Computed values

Task: estimate the PBE result for PbBeS2 (space group I4/mcm).
Answer: volume 19.6 Å³/atom

Task: estimate the MACE-MPA-0 (machine-learned potential) result for ordered Si0.5Ge0.5 (space group I-4m2).
Answer: shear modulus (Hill average) 45.38 GPa, Young's modulus (Hill average) 114.3 GPa, elastic constant C11 148.5 GPa, elastic constant C12 30.87 GPa, elastic constant C13 58.42 GPa and elastic constant C33 120.0 GPa

Q: What does SevenNet-0+D3(BJ) (machine-learned potential) give for ramsdellite manganese dioxide (remark: not the ground state; doubtful: it relaxed to a cell whose proportions differ from the given one's by over 8%)?
A: The volume is 10.2 Å³/atom.
As measured, MnO2 (Pnma) has a volume of 9.85 Å³/atom (diffraction).

Q: What does PBEsol give for osmium (space group P6_3/mmc)?
A: The volume is 13.9 Å³/atom.
In experiments on it, the volume is 13.98 Å³/atom (diffraction).